- cubic LuRu (Pm-3m, no. 221): r2SCAN volume 18.3 Å³/atom; vs experimental value: volume 18.45 Å³/atom (diffraction)
- CrSBr (Pmmn): r2SCAN volume 23.5 Å³/atom
- cubic Mo3Re (Pm-3n, no. 223): PBE volume 15.7 Å³/atom
- triclinic CsSb(SO4)2 (P1, no. 1): r2SCAN+rVV10 volume 16.6 Å³/atom